DFT results

Task: estimate the HSE06 result for NiCeAs2 (No. 139).
Answer: computed bandgap 0.00 eV

Task: estimate the HSE06 result for Tl2TeI2Br4 (No. 87).
Answer: computed bandgap 2.27 eV

Q: What does r2SCAN give for CuBa2TeO6 (No. 12)?
A: The computed bandgap is 1.08 eV.

Task: estimate the r2SCAN+rVV10 result for SnBi2Tl2S6 (No. 162).
Answer: computed bandgap 0.18 eV

Task: estimate the r2SCAN+U result for NH6FeAs2O8 (No. 2).
Answer: computed bandgap 2.57 eV

Q: What does HSE06 give for LiCmTiO4 (No. 129)?
A: The computed bandgap is 3.34 eV.

Q: What does HSE06 give for InTeI (P21/c)?
A: The computed bandgap is 2.41 eV.

Task: estimate the HSE06 result for AmCuCsS3 (No. 63).
Answer: computed bandgap 0.00 eV

Task: estimate the HSE06 result for Cu2Ca3Ge2P4 (No. 164).
Answer: computed bandgap 0.00 eV

Q: What does HSE06 give for RbAuS2O8 (No. 12)?
A: The computed bandgap is 2.96 eV.

Q: What does HSE06 give for RhCo5Te12 (No. 12)?
A: The computed bandgap is 0.00 eV.

Task: estimate the HSE06 result for RbSb2PO12S2 (No. 2).
Answer: computed bandgap 5.59 eV

Q: What does HSE06 give for TlNaCs2Sb2 (No. 72)?
A: The computed bandgap is 0.66 eV.

Q: What does HSE06 give for Mn2MgO8 (No. 164)?
A: The computed bandgap is 2.74 eV.

Task: estimate the HSE06 result for AsOCl (No. 14).
Answer: computed bandgap 3.49 eV

Q: What does HSE06 give for NiCsBr4 (No. 12)?
A: The computed bandgap is 0.00 eV.

Q: What does r2SCAN give for TaCr3Na3Se8 (No. 166)?
A: The computed bandgap is 0.00 eV.

Q: What does HSE06 give for monoclinic SiAs (No. 12)?
A: The computed bandgap is 1.53 eV.
Experimentally, SiAs (C2/m) has a band gap of 1.45 eV (powder, diffuse reflectance).

Task: estimate the r2SCAN result for RuCo3S8 (No. 148).
Answer: computed bandgap 0.00 eV

Task: estimate the HSE06 result for K2TlLaBr6 (R3).
Answer: computed bandgap 4.81 eV

Q: What does HSE06 give for RbZn4(BO3)3 (P2/c)?
A: The computed bandgap is 4.77 eV.

Task: estimate the HSE06 result for Cu3TmS3 (No. 148) (remark: 4f levels left out).
Answer: computed bandgap 2.39 eV

Task: estimate the HSE06 result for Ti3CuLa2Ca2O12 (No. 123).
Answer: computed bandgap 1.93 eV

Task: estimate the HSE06 result for BaLa2F8 (P4/mmm).
Answer: computed bandgap 8.81 eV

Q: What does r2SCAN give for Ba3Pd2Au2Ge4 (Immm)?
A: The computed bandgap is 0.00 eV.

Task: estimate the HSE06 result for Ag3Sb2F18 (No. 14).
Answer: computed bandgap 2.47 eV

Task: estimate the HSE06 result for Al2CuLiS4 (No. 82).
Answer: computed bandgap 3.62 eV

Task: estimate the HSE06 result for PdAgIO6 (No. 163).
Answer: computed bandgap 1.95 eV

Q: What does HSE06 give for C18H16N2S2 (No. 14)?
A: The computed bandgap is 4.19 eV.

Q: What does HSE06 give for NbTaMnO6 (No. 18)?
A: The computed bandgap is 3.66 eV.

Task: estimate the HSE06 result for LaPtPO (P4/nmm).
Answer: computed bandgap 0.00 eV

Task: estimate the r2SCAN result for BiEu2S4 (No. 62).
Answer: computed bandgap 0.00 eV